{"compound": "wurtzite GaN", "method": "DFT (PBE)", "remark": "doubtful: it includes the strain energy of another functional's geometry", "formation energy [eV/atom]": -0.6, "lab value": "formation enthalpy -160 kJ/mol"}
{"compound": "BiSbSeTe2", "space_group": "#12", "system": "nanosheet, 1 monolayer", "method": "PET-MAD-S 1.6+D3(BJ) (machine-learned potential)", "cleavage energy E_cl [J m⁻²]": 0.3}
{"compound": "PdSb2", "space_group": "Pa-3", "system": "(001) surface, 13.1 Å film", "method": "DFT (PBEsol)", "remark": "doubtful: it includes the strain energy of another functional's geometry", "surface energy [J m⁻²]": 0.7}
{"compound": "HfTiVN3", "space_group": "#156", "system": "(11-20) surface, film 9.2 angstroms in thickness", "method": "PET-OMat-S (machine-learned potential)", "surface energy [J m⁻²]": 2.3}
{"compound": "LuSH", "space_group": "#129", "system": "neutral V_H, calculated in a cell of 24 atoms", "method": "WC", "remark": "doubtful: the moment doesn't fit the electron count, so bands are partly filled on this k-mesh", "total spin magnetic moment of the cell [μB]": 0.784, "max. atomic spin moment m_s [μB]": 0.131}
{"compound": "SnGeSb4Te8", "space_group": "#8", "method": "PBE+D3", "volume per atom [Å^3/atom]": 32}
{"compound": "cubic SrHfO3", "space_group": "Pm-3m", "system": "neutral O interstitial, 40-atom cell", "method": "DFT (PBE)", "maximum displacement of a host atom from its unrelaxed position [Å]": 0.388}
{"compound": "Sr2RuHfO6", "space_group": "#87", "system": "F_O (4-fold site), dopant: F, 8.33%", "method": "DFT-LDA", "remark": "doubtful: the average over energy may be far from the value at the Fermi level itself, and can even change the other way", "N(E) within ~0.4 eV of E_F [states/eV per atom]": 0.366, "spin polarization around the Fermi energy [%]": -49.44}
{"compound": "Si-I", "system": "(110) surface, d_slab = 17.4 Å, hydrogen termination", "method": "DFT (PBE)", "slab thickness between the outermost non-H nuclei [Å]": 15.44, "d_min (non-H atoms only) [Å]": 2.356}
{"compound": "Ga2Al3AsSb4", "space_group": "#44", "system": "(100) surface, film 8.7 angstroms in thickness", "method": "DFT (PBE)", "average nearest-neighbour interatomic distance [Å]": 2.622, "film thickness measured between the outermost atomic centers [Å]": 7.577, "closest atom–atom distance [Å]": 2.455}
{"compound": "Ag4SeTe", "space_group": "#7", "method": "DFT (PBEsol)", "bulk modulus B_0 [GPa]": 72}
{"compound": "InAlN2", "space_group": "#160", "system": "(11-20) surface, film 9.9 angstroms in thickness", "method": "LAK", "remark": "doubtful: it includes the strain energy of another functional's geometry", "surface energy [J m⁻²]": 1.4}
{"compound": "HfZr2N3", "space_group": "#12", "method": "DFT (PBE)", "closest atom–atom distance [Å]": 2.247}
{"compound": "TaMoSe4", "space_group": "#187", "system": "neutral V_Se (next to 3 Mo), vs. pure elements, 24 atoms/cell", "method": "rev-vdW-DF2", "E_f [eV]": 3.3}
{"compound": "HfZr3O8", "space_group": "#121", "method": "r2SCAN meta-GGA", "computed E_gap [eV]": 4.7}
{"compound": "SrCuP", "space_group": "#194", "method": "DFT (PBE)", "lattice parameter a [Å]": 4.140, "lattice parameter c [Å]": 8.557, "density [g cm⁻³]": 4.763, "average nearest-neighbour interatomic distance [Å]": 2.663, "closest atom–atom distance [Å]": 2.390, "lab value": "a = 4.146, c = 8.376 Å (X-ray diffraction)"}
{"compound": "baddeleyite-type TaNO", "system": "(001) surface, film 7.7 angstroms in thickness", "method": "DFT (PBEsol)", "average nearest-neighbour interatomic distance [Å]": 1.954, "film thickness measured between the outermost atomic centers [Å]": 7.283, "closest atom–atom distance [Å]": 1.910}
{"compound": "orthorhombic tridymite (SiO2)", "space_group": "#20", "system": "(110) surface, film 13.1 angstroms in thickness", "method": "DFT-LDA", "E_vac − E_CBM [eV]": 4.6, "lab value": "SiO2 (phase not stated): electron affinity 0.9 eV"}
{"compound": "BiTeCl", "space_group": "P63mc", "system": "neutral Li interstitial, under -1% of biaxial strain in the (0001) plane (on the ordered crystal's own axes), 24-atom cell, from the pure elements", "method": "PET-OMat-S (machine-learned potential)", "remark": "doubtful: it includes the strain energy of another functional's geometry", "E_f [eV]": -1.3}
{"compound": "hcp La", "space_group": "#194", "method": "r2SCAN meta-GGA", "N(E) within ~0.2 eV of E_F [states/eV per atom]": 1.723, "mean carrier speed at the Fermi energy [10⁵ m/s]": 3.833}
{"compound": "tetragonal SrTiO3", "space_group": "I4/mcm", "system": "(100) surface, 5.5 Å film", "method": "rev-vdW-DF2", "E_vac − E_CBM [eV]": 2.5, "lab value": "SrTiO3 (Pm-3m): electron affinity 3.9 eV"}
{"compound": "In2AlAs2Sb", "space_group": "#156", "system": "Ge_Al, 1/4 substitution", "method": "PBE+D3", "remark": "doubtful: it includes the strain energy of another functional's geometry", "ΔE_sub [eV]": 1.1}
{"compound": "diamond (C)", "system": "(111) surface, d_slab = 16.5 Å, hydrogen termination", "method": "PBE+D3(BJ)", "remark": "doubtful: it includes the strain energy of another functional's geometry", "surface formation energy with respect to the bulk and H2 molecules [J m⁻²]": -0.731}
{"compound": "Sc2InN3", "system": "film with its surfaces parallel to the (001) planes, approx. thickness: 10 Å, orientation: {110} (parent cubic basis)", "method": "PW91", "computed minimum vertical band gap [eV]": 0.648}
{"compound": "MgSn5O6", "space_group": "#25", "system": "nanosheet, 1 monolayer", "method": "HSE06@PBE", "remark": "doubtful", "VBM depth below vacuum [eV]": 5.7}
{"compound": "Cd4Te3S", "space_group": "#221", "method": "DFT (PBE)", "computed E_gap [eV]": 0.0}
{"compound": "cubic BSb", "system": "(110) surface, film 5.6 angstroms in thickness", "method": "DFT (PBE)", "surface energy [J m⁻²]": 1.2}
{"compound": "InAlSb2", "space_group": "Cm", "system": "Hf substituting for In (site 1 of 2), 25% Hf", "method": "revPBE", "remark": "doubtful: the moment doesn't fit the electron count, so bands are partly filled on this k-mesh", "total spin magnetic moment of the cell [μB]": 0.759, "max. atomic spin moment m_s [μB]": 0.321}
{"compound": "CuPt-type InGaP2", "system": "S_P (next to 1 P), 1/14 substitution", "method": "DFT (PBE)", "remark": "doubtful: it includes the strain energy of another functional's geometry", "ΔE_sub [eV]": 0.3}
{"compound": "MgHgSe2", "space_group": "#156", "system": "neutral Mg_i, vs. pure elements, 36 atoms/cell", "method": "DFT-LDA", "E_f [eV]": -1.0}
{"compound": "Zr", "space_group": "Fm-3m", "system": "(001) surface, 11.2 Å film", "method": "WC", "N(E) within ~0.2 eV of E_F [states/eV per atom]": 1.838}
{"compound": "In4N3Br3", "space_group": "Cm", "method": "DFT (PBEsol)", "average bond length from Br to its 2 closest atoms [Å]": 2.806}